First-principles data

We ran MACE-MPA-0 (machine-learned potential) on Ag3Co (Pmmm) and found that its G_H is 33.30 GPa, its E_Hill is 89.84 GPa, its Poisson's ratio ν_H in the Hill approximation is 0.349, its longitudinal sound velocity v_l (polycrystalline) is 3.842 km s⁻¹, its transverse elastic wave velocity in the polycrystal is 1.850 km s⁻¹ and its elastic Debye temperature θ_D is 244.1 K.
We ran PET-OMAD-S (machine-learned potential) on fluorite-type Ga2Pt and found that its G_H is 27.67 GPa, its E_Hill is 77.27 GPa, its C11 is 147.6 GPa, its C12 is 112.1 GPa and its C44 is 37.31 GPa.
We ran PET-OMAD-S (machine-learned potential) on cubic CdCl3Rb (Pm-3m) (lattice fixed to that of CsCdCl3) and found that its G_H is 14.17 GPa, its E_Hill is 36.76 GPa, its C11 is 58.38 GPa, its C12 is 16.23 GPa, its C44 is 10.80 GPa and its Poisson's ratio ν_H in the Hill approximation is 0.298.
We ran PET-OMAD-S+D3(BJ) (machine-learned potential) on wurtzite InN (P63mc) and found that its G_H is 48.43 GPa, its E_Hill is 130.1 GPa, its C11 is 208.8 GPa, its C12 is 113.4 GPa, its C13 is 95.97 GPa and its C33 is 220.4 GPa. As measured, it has a C12 of 104 GPa (wurtzite, 300 K). As measured, InN (P63mc) has a C11 of 225 GPa (film, grazing-incidence inelastic x-ray scattering), a C13 of 108 GPa (film, grazing-incidence inelastic x-ray scattering) and a C33 of 265 GPa (film, grazing-incidence inelastic x-ray scattering).
We ran GGA-PBEsol on magnesite (CMgO3) and found that its G_H is 65.76 GPa, its E_Hill is 164.7 GPa, its Poisson's ratio ν_H in the Hill approximation is 0.253, its longitudinal sound velocity v_l (polycrystalline) is 8.128 km s⁻¹ and its transverse elastic wave velocity in the polycrystal is 4.677 km s⁻¹. When CMgO3 (R-3c) is measured, the shear modulus is 68 GPa (magnesite), the Young's modulus is 169.7 GPa (magnesite), the Poisson's ratio is 0.25, the longitudinal speed of sound is 8.2 km/s (magnesite) and the transverse speed of sound is 4.75 km/s (magnesite).
When CaCdBr4 (C2/m) (on the lattice of CaCdCl4) is calculated with PBE+D3(BJ), the G_H is 15.44 GPa and the E_Hill is 41.81 GPa.
When zinc-blende CdO is calculated with PW91, the G_H is 19.95 GPa, the E_Hill is 56.08 GPa and the C44 is 33.41 GPa.
When CaSb2O6 (Fm-3m) is calculated with SevenNet-0 (machine-learned potential), the G_H is 101.8 GPa, the E_Hill is 252.6 GPa, the C11 is 364.7 GPa, the C12 is 61.52 GPa, the C44 is 77.53 GPa and the Poisson's ratio ν_H in the Hill approximation is 0.241.
When SiSSe (P3m1) (on the lattice of GeSSe) is calculated with optB88-vdW, the G_H is 20.62 GPa, the E_Hill is 49.35 GPa, the C11 is 100.8 GPa, the C12 is 28.98 GPa and the C13 is 6.47 GPa.
When TaZrTi2O8 (Cmm2) is calculated with SevenNet-0 (machine-learned potential), the G_H is 79.64 GPa, the E_Hill is 210.5 GPa, the Poisson's ratio ν_H in the Hill approximation is 0.321, the longitudinal sound velocity v_l (polycrystalline) is 7.202 km s⁻¹, the transverse elastic wave velocity in the polycrystal is 3.695 km s⁻¹ and the elastic Debye temperature θ_D is 541.8 K.
When MnO3Sr (Pm-3m) (under an applied pressure of 4.5 GPa) is calculated with MACE-MPA-0 (machine-learned potential), the G_H is 93.58 GPa, the E_Hill is 231.3 GPa, the C11 is 259.8 GPa, the C12 is 88.88 GPa, the C44 is 99.44 GPa and the Poisson's ratio ν_H in the Hill approximation is 0.236.
We ran SevenNet-l3i5 (machine-learned potential) on AlInO3 (Pm-3m) and found that its G_H is 85.78 GPa, its E_Hill is 224.0 GPa, its C11 is 294.6 GPa, its C12 is 140.9 GPa, its C44 is 92.30 GPa and its Poisson's ratio ν_H in the Hill approximation is 0.306.